Simulation summary

At the HSE06 level, LiNbO2 (space group P6_3/mmc, #194) (under biaxial strain of +2% in the (10-10) plane, other dimensions fixed) (remark: without LO-TO splitting) shows a top optical phonon of 713 cm-1.
At the PBEsol level, FeNi2Se4 (space group C2/m, #12) (remark: doubtful: it relaxed to a cell whose proportions differ from the given one's by over 8%; without LO-TO splitting) shows a top optical phonon of 242 cm-1.
At the r²SCAN+D3(BJ) level, InPS2Se2 (space group C2, #5) (remark: without LO-TO splitting) shows a top optical phonon of 544 cm-1.
At the HSE06 level, Cu4Hg2SiGeS8 (space group Pm, #6) (remark: without LO-TO splitting) shows a top optical phonon of 516 cm-1.
According to PBEsol, Ga3BNP3 (space group Cm, #8) (remark: without LO-TO splitting) has a top optical phonon of 776 cm-1.
At the PBEsol level, Cu2CdI4 (space group I-42m, #121) (remark: without LO-TO splitting) shows a top optical phonon of 148 cm-1.
According to PBEsol, stannite-type Cu2CdSnTe4 (under uniaxial strain of +2.25% in the [100] direction) (remark: without LO-TO splitting) has a top optical phonon of 183 cm-1. As measured, unstrained Cu2CdSnTe4 (I-42m) has a highest zone-centre phonon of 196 cm⁻¹ (powder, Raman).
At the r²SCAN level, Ba3NiO4 (space group I4/mmm) (on the lattice of Ba3PtO4) (remark: without LO-TO splitting) shows a top optical phonon of 524 cm-1.
According to EAM (force field), Zr2PdCu3Al2 (space group P3m1, #156) (remark: without LO-TO splitting) has a top optical phonon of 291 cm-1.
According to PBEsol, HfO2 (space group Pca2_1, #29) (-2% (100) biaxial strain) (remark: without LO-TO splitting) has a top optical phonon of 747 cm-1. When unstrained HfO2 (monoclinic, P21/c) is measured, the highest zone-centre phonon is 774 cm⁻¹ (highest Raman-active mode, Raman spectroscopy).
According to PBEsol, SrMg2Bi2 (space group I4/mmm, #139) (-1% (001) biaxial strain) (remark: without LO-TO splitting) has a top optical phonon of 248 cm-1.
According to PET-OMat-S (machine-learned potential), AlB5P5As (space group Pm, #6) (under uniaxial strain of +2% in the [010] direction) (remark: without LO-TO splitting) has a top optical phonon of 742 cm-1.
At the PBEsol level, CaMn2Bi2 (space group I4/mmm) (at 0.5 GPa) (remark: without LO-TO splitting) shows a top optical phonon of 202 cm-1.
According to HSE06, RuGa2 (space group Fddd, #70) (remark: without LO-TO splitting) has a top optical phonon of 296 cm-1.
At the r²SCAN+rVV10 level, TaNb2S2Se4 (space group P3m1, #156) (same cell size and shape as TaPt2S2Se4) (remark: without LO-TO splitting) shows a top optical phonon of 356 cm-1.
According to PBEsol, NbTa2W3 (space group P4/mmm) (remark: without LO-TO splitting) has a top optical phonon of 243 cm-1.